## Ba2BiTaO6 (R-3), +3.6% shear strain between [1-100] and [0001]
HSE06+BSE results
refractive index n at 589 nm with electron-hole interaction: 2.456

## MgTl2CdF6 (P4/mmm), 12 GPa
HSE06+BSE results
refractive index n at 589 nm with electron-hole interaction: 1.940

## K2NiF4-type Ca2GeO4 (I4/mmm), (001) in-plane biaxial strain of -1.5%
HSE06+BSE results
refractive index n at 589 nm with electron-hole interaction: 2.014

## GaAl4N5 (I-4)
G0W0+BSE results
refractive index n at 589 nm with electron-hole interaction: 2.251

## BaAl2O4 (P6322), +2.4% biaxial (0001) strain at constant perpendicular cell length
HSE06+BSE results
refractive index n at 589 nm with electron-hole interaction: 1.784
experiment: unstrained BaAl2O4 (P63): refractive index 1.683 (at 589 nm)

## C10H18Br2N4S2Sn (P-1), +2.4% [010] uniaxial strain
HSE06+BSE results
refractive index n at 589 nm with electron-hole interaction: 2.053

## CN (Pnnm), at 8 GPa
HSE06+BSE results
refractive index n at 589 nm with electron-hole interaction: 2.285
experiment: CN (Pbca): refractive index 1.462 (film, at 670 nm, 100 K, two-laser interferometry)

## SrH4O2Br2 (C2/m)
HSE06+BSE results
refractive index n at 589 nm with electron-hole interaction: 1.729

## 2H-ScCuO2 (P63/mmc), strained +1.2% in shear between [1-100] and [11-20]
HSE06+BSE results
refractive index n at 589 nm with electron-hole interaction: 2.505

## SeOH2 (Pca21), at 4.5 GPa
HSE06+BSE results
refractive index n at 589 nm with electron-hole interaction: 2.464

## PbSc2ZrO6 (R32)
G0W0+BSE results
refractive index n at 589 nm with electron-hole interaction: 2.488

## BaCa2CdSi2O8 (P-3m1), at the lattice parameters of BaCa2MgSi2O8
HSE06+BSE results
refractive index n at 589 nm with electron-hole interaction: 1.903

## zinc-blende BeS, (111) in-plane biaxial strain of +1.5%
HSE06+BSE results
refractive index n at 589 nm with electron-hole interaction: 2.506

## H4Hg2N2BrCl (Pmm2), +2.4% biaxial (001) strain at constant perpendicular cell length
HSE06+BSE results
refractive index n at 589 nm with electron-hole interaction: 2.129

## Ga2Al3BN6 (R3)
HSE06+BSE results
refractive index n at 589 nm with electron-hole interaction: 2.346

## MgGeO3 (Pnma), at the lattice parameters of MgSiO3
HSE06+BSE results
refractive index n at 589 nm with electron-hole interaction: 1.873
experiment: unstrained MgGeO3 (phase not stated): refractive index 1.759 (at 589 nm, greatest principal value)

## ordered Ba0.75Ca0.25O (Cmmm)
HSE06+BSE results
refractive index n at 589 nm with electron-hole interaction: 2.097

## rhombohedral CdSnO3
G0W0+BSE results
refractive index n at 589 nm with electron-hole interaction: 2.096

## MgZn5S4Se2 (P3m1), 4 GPa
G0W0+BSE results
refractive index n at 589 nm with electron-hole interaction: 2.425

## Mg6S5Se (C2/m)
HSE06+BSE results
refractive index n at 589 nm with electron-hole interaction: 2.606

## Mg3Al2SiO8 (Cm), (010) in-plane biaxial strain of +1%
HSE06+BSE results
refractive index n at 589 nm with electron-hole interaction: 1.790

## LiTaO3 (Pnma), 6 GPa
HSE06+BSE results
refractive index n at 589 nm with electron-hole interaction: 2.327
experiment: LiTaO3 (trigonal, R3c) at ambient pressure: refractive index 2.176 (at 633 nm)

## SrHOBr (P63mc)
HSE06+BSE results
refractive index n at 589 nm with electron-hole interaction: 1.863

## SrZrO3 (R3c), at the lattice parameters of SrTiO3
HSE06+BSE results
refractive index n at 589 nm with electron-hole interaction: 2.109